Calculated properties

| Crystal | Space group | System | Method | Remark | Formation energy per atom [eV per atom] | experiment |
|---|---|---|---|---|---|---|
| NaIn2Br3 | C2/c | C2-type order, 56% pairs of dissimilar atoms | hybrid DFT (HSE06) | - | -1.06 | - |
| BaLa5Se8 | I-4 | - | r²SCAN+D4 | - | -2.35 | - |
| HfTiAsB | P63mc | - | DFT (r2SCAN) | - | -0.87 | - |
| Nb3Mn2Ag | P4/mmm | - | RPA@r²SCAN | doubtful: it includes the strain energy of another functional's geometry | 0.07 | - |
| HfIrCu | Cmcm | - | SevenNet-0 (machine-learned potential) | - | -0.61 | - |
| MgCdCl2 | C2/m | - | rVV10 | - | -1.45 | - |
| NaGaSe2 | Ibam | - | DFT (LDA) | doubtful: it includes the strain energy of another functional's geometry | -0.83 | - |
| Sr2FeTaO6 | P4/mmm | - | DFT (r2SCAN) | - | -2.93 | - |
| Ba2MgCdAs4 | I-4m2 | - | DFT (r2SCAN) | - | -0.89 | - |
| Ba2PdAu3Ga4 | P-4m2 | - | hybrid DFT (HSE06) | - | -0.64 | - |
| Cd5Hg2Te7 | R3m | - | hybrid DFT (HSE06) | - | -0.50 | - |
| La2Ru4GeSb3 | P-4m2 | - | DFT (r2SCAN) | - | -0.59 | - |
| Ca2Ir4InGe3 | P-4m2 | - | r²SCAN+D3(BJ) | - | -0.63 | - |
| BaMn2PBi | I4mm | - | DFT (LDA) | not the ground state; doubtful: it includes the strain energy of another functional's geometry | -0.37 | - |
| B2CO | I-42d | - | SevenNet-0 (machine-learned potential) | - | -0.78 | - |
| Cu2SnBi | P-3m1 | P-3m1-type order, 25% pairs of dissimilar atoms | PET-OMat-S (machine-learned potential) | - | 0.07 | - |
| CsGaSe2 | C2/c | - | DFT-PBEsol | - | -0.97 | - |
| Ge2Si | I4/mmm | relaxed from the MoSi2 structure type | RPA@r²SCAN | - | 0.63 | - |
| AuSnSb | P-43m | - | DFT-PBEsol | - | -0.07 | - |
| bismuth monotelluride (BiTe) | P63/mmc | - | MS1 | - | 0.00 | BiTe (P-3m1): formation enthalpy = -34 kJ/mol, or -0.1762 eV/atom (298 K, EMF of concentration cells) |
| Ni3AuCu2Sb2 | Amm2 | - | DFT-PBEsol | - | -0.01 | - |
| SrRh2SiGe | P4/nmm | - | vdW-DF-cx | doubtful: it includes the strain energy of another functional's geometry | -0.78 | - |
| RaP2O6 | P-31m | - | MS-PBEl | - | -2.22 | - |
| CoRh3As4S4 | R3 | - | hybrid DFT (HSE06) | - | -0.76 | - |